First-principles data

Calculations on Na6ZnSb2 [C2/m] with DFT (PBEsol) yield a volume of 27.8 Å^3/atom.
Calculations on Si₅GeN₈ [Pm] (+4.5% (001) biaxial strain) with MS2 yield a calculated band-gap energy of 3.52 eV.
With DFT (LDA), we obtain for wurtzite zinc sulphide [P6₃mc] an elastic tensor component C33 of 155.8 GPa and an elastic tensor component C44 of 28.89 GPa. In the lab, it shows a C33 of 140.8 GPa and a C44 of 28.6 GPa.
Calculations on Fe₃Co₂Ni [Cmmm] (uniaxially strained by +3% along [100], zero transverse strain) with PET-OMat-S (machine-learned potential) yield an energy relative to the unstrained structure of 8.376 meV per atom and an axial stress under uniaxial loading (tensile positive) of 7.651 GPa.
Calculations on WMo3S8 [Imm2] (+5.4% shear strain between [100] and [001]) with PBE+D3(BJ) yield a ⟨dNN⟩ of 2.381 angstrom, a d_min(Mo–first shell) of 2.379 angstrom and a longest Mo–X distance (X = first-shell neighbor) of 2.423 angstrom.
Calculations on AuAgMg₂ [Fm3̄m] with LAK yield a DOS near EF (about ±0.2 eV) of 0.262 states/eV per atom and a Fermi-surface average of vF of 13.11 10⁵ m/s.
Calculations on NbN (niobium nitride) [Fm3̄m] with DFT (PBEsol) yield a ΔEf of -1.20 eV/atom. Experimentally, NbN (phase not stated) has a formation enthalpy of -56.2 kcal/mol (298 K).
With PET-OMAD-S (machine-learned potential), we obtain for NiAs-type titanium monosulfide a ΔEf of -1.60 eV/atom. When it is measured, the formation enthalpy is -65 kcal/mol (298 K).
With MACE-MPA-0 (machine-learned potential), we obtain for YMn₃Nb₃Ge₆ [P6mm] (+0.8% (0001) biaxial strain) an energy relative to the unstrained structure of 1.679 meV per atom and a mean biaxial stress (tension positive) of 1.913 GPa.
Calculations on cassiterite (tin dioxide) with DFT (PBEsol) (remark: doubtful) yield a direction-averaged optical dielectric constant of 4.637 and a n_avg (long-wavelength limit, mean over directions) of 2.153. Experimentally, it has an electronic permittivity of 4 (rutile, directional average) and a refractive index of 2.006 (rutile).
Calculations on SrTiO₃ (STO) [P4mm] with MACE-MPA-0 (machine-learned potential) yield a relative energy vs. the Pm3̄m polymorph of -1.30 meV per atom.
With DFT (PBE), we obtain for Lu₂ZrN₂S₂ [P6̄m2] a ρ_calc of 6.959 g/cm^3, a ⟨dNN⟩ of 2.427 angstrom, a unit-cell parameter a of 3.564 angstrom, a lattice parameter c of 11.57 angstrom and a mean bond length between the Lu site and its 6 nearest neighbours of 2.583 angstrom.